Computed values

* Mg2ZnCl6 (space group C2/m): PBE+D3(BJ) atomic volume 21.8 Å3/atom
* LiLu4AlSe8 (space group F-43m), -1.2% biaxial strain in the (110) plane: PBEsol atomic volume 24.9 Å3/atom
* tetragonal As1 Co2 K1 Sb1 (space group I4mm), -1.5% uniaxial strain along [001]: PET-OMat-S (machine-learned potential) atomic volume 21.4 Å3/atom
* KAl4O6I (space group P6/mmm): MACE-MPA-0 (machine-learned potential) atomic volume 21.3 Å3/atom
* monoclinic As2 Fe1 Pd1 Se2 (space group P2_1), at 10 GPa: PBEsol atomic volume 15.7 Å3/atom
* rhombohedral Mo1 N2 Ti1 (space group R-3m): PET-OMAD-S (machine-learned potential) atomic volume 9.6 Å3/atom
* tetragonal ordered Sn0.5Ge0.25Si0.25 (space group P-4m2): PET-MAD-S 1.6 (machine-learned potential) atomic volume 28.2 Å3/atom
* trigonal ordered Sn0.75Ge0.25S0.5Se1.5 (space group P-3m1): PET-OMAD-S+D3(BJ) (machine-learned potential) atomic volume 22.0 Å3/atom
* RuCoNiSi6 (space group P3m1), +1% uniaxial strain along [11-20]: PBE atomic volume 13.8 Å3/atom
* thortveitite-type Sc2Si2O7, -1% biaxial strain in the (001) plane: PBE atomic volume 11.7 Å3/atom [observed: unstrained Sc2Si2O7 (C2/m): volume = 11.47 Å³/atom (diffraction)]
* hexagonal Na3Sb: PBE atomic volume 29.7 Å3/atom [observed: volume = 29.48 Å³/atom (diffraction)]
* monoclinic La3 O14 Sn1 V5 (space group C2): PBE+U atomic volume 14.1 Å3/atom
* rhombohedral Cl2 Zn1 (space group R-3m): rVV10 atomic volume 21.6 Å3/atom [observed: Cl2 Zn1 (P21/c): volume = 25.33 Å³/atom (diffraction)]
* hexagonal O4 Si1 Zr1 (space group P6_3mc), +2% biaxial strain in the (0001) plane: rigid-ion Morse (force field) atomic volume 24.7 Å3/atom [observed: unstrained O4 Si1 Zr1 (I41/amd): volume = 10.86 Å³/atom (diffraction)]
* trigonal Mo1 Nb1 S2 Se2 (space group P3m1), -0.8% biaxial strain in the (0001) plane: PBE+D3(BJ) atomic volume 18.9 Å3/atom
* Sc6Fe2Sn (space group Immm): PBE atomic volume 20.5 Å3/atom